Computed values

At the HSE06 level, tetragonal Ga₅PdRu₄ (space group P4/mmm) shows a density of states N(E) averaged over approximately EF ± 0.2 eV of 0.398 states/eV per atom, a G_Hill of 101.0 GPa, an E_VRH of 261.0 GPa, a C11 of 348.9 GPa, a C12 of 147.4 GPa and a C13 of 137.2 GPa.
According to mBEEF, trigonal Hf₇N₄Ta (space group P3m1) (+1.6% biaxial strain in the (0001) plane) has a calculated band gap of 0.0 eV.
At the PBEsol level, BaSrCoVO6 (space group F-43m) (remark: doubtful) shows a calculated band gap of 0.2 eV.
According to vdW-DF2, tetragonal CoNi₁₂Sn₃ (space group P4/mmm) (remark: doubtful: it includes the strain energy of another functional's geometry) has an E_f of 0.1 eV/atom.
According to MS-B86bl, orthorhombic Cu₃Ni₅ (space group Cmmm) has a net spin moment of 0.3 μB per atom.
According to SevenNet-0+D3(BJ) (machine-learned potential), monoclinic AlLa₂O₆Sc (space group C2/m) has a G_Hill of 61.18 GPa, an E_VRH of 163.3 GPa, a Poisson's ratio νH in the Hill approximation of 0.334, an aggregate compressional wave velocity VP of 6.325 km/s, a polycrystalline transverse sound velocity of 3.156 km/s and an elastic Debye temperature θD of 459.8 K.
At the WC level, AgSe (space group I4/m) shows a density of states N(E) averaged over approximately EF ± 0.2 eV of 0.340 states/eV per atom.
At the PBEsol level, trigonal Co₉Fe₂Pd (space group P3m1) (+2% uniaxial strain along [0001], other dimensions held) (remark: doubtful) shows a total energy per atom referenced to zero strain of 4.710 meV atom⁻¹.
According to r2SCAN, stannite Cu2ZnGeSe4 (space group I-42m) (at 0.5 GPa) has an a-axis length of 5.567 Å, a c-axis lattice parameter of 11.17 Å, a density ρ of 5.575 g cm⁻³, an average nearest-neighbour interatomic distance of 2.400 Å, a distance from copper to the closest atom in its first coordination shell of 2.387 Å and a d_max from Cu to its first coordination shell of 2.387 Å. Measurements on Cu2ZnGeSe4 (stannite, I-42m) at ambient pressure find a = 5.62, c = 11.06 Å. Measurements on Cu2ZnGeSe4 (tetragonal stannite, I-42m) at ambient pressure find a density of 5.5 g/cm³ (observed).
According to r²SCAN+rVV10, trigonal Nb₂Se₄Te₂V (space group P3m1) has an E_f of -0.8 eV/atom.
At the r²SCAN0 level, trigonal AsB₄NP₂ (space group P3m1) shows a mean atomic volume of 11 A^3/atom.
At the PBEsol level, BaAgGa3 (space group I4mm) shows a density of states N(E) averaged over approximately EF ± 0.2 eV of 0.417 states/eV per atom.
According to HSE06, tetragonal Al₂In₂PbSrTe₈ (space group P422) has a mean atomic volume of 35 A^3/atom.
At the r2SCAN level, orthorhombic O₄PtSr₂ (space group Cmmm) shows a mh* (harmonic average over directions) of 1.491 mₑ, a G_Hill of 45.62 GPa, an E_VRH of 118.5 GPa, a Poisson's ratio νH in the Hill approximation of 0.299 and an aggregate compressional wave velocity VP of 5.115 km/s.
According to rSCAN, orthorhombic I₄RbTl₃ (space group Cmmm) has a calculated minimum direct energy gap of 2.739 eV.
According to vdW-DF2, monoclinic AgKO₂ (space group C2/m) has a G_Hill of 18.02 GPa, an E_VRH of 47.27 GPa, an energy relative to the Pmmm phase of -1.46 meV atom⁻¹, a Poisson's ratio νH in the Hill approximation of 0.311 and an aggregate compressional wave velocity VP of 3.983 km/s.
According to r²SCAN+D3(BJ)-ATM, CaCu2O3 (space group Pmmn) (-1% biaxial strain in the (001) plane) has a density of states N(E) averaged over approximately EF ± 0.4 eV of 0.272 states/eV per atom, a total energy per atom referenced to zero strain of 1.455 meV atom⁻¹ and a mean in-plane stress (negative in compression) of -2.023 GPa.
According to r2SCAN, orthorhombic F₈TaTl (space group Amm2) has an electron effective mass of 0.47 mₑ.
At the LDA level, trigonal Ga₂O₈P₂Sn (space group P-3) shows a calculated band gap of 3.5 eV.
At the PBEsol level, Ni3Sn4 (space group P-3m1) shows a mean atomic volume of 19 A^3/atom. In the lab, Ni3Sn4 (C2/m) shows a volume of 17.86 Å³/atom (diffraction).
At the PBEsol level, monoclinic IrPTe (space group P2₁/c) (remark: without LO-TO splitting) shows an ω_max(Γ) of 434 cm-1.
At the SevenNet-l3i5 (machine-learned potential) level, tetragonal Co₅Ni₄ (space group I4/mmm) shows an E_f of 0.0 eV/atom.
According to HSE06, VSn2PtS8 (space group P-3m1) (spins ferromagnetic) has a largest local spin magnetic moment μ_spin of 1.191 Bohr magnetons.
At the WC level, cubic PdTa₃ (space group Pm-3n) shows a calculated band gap of 0.0 eV.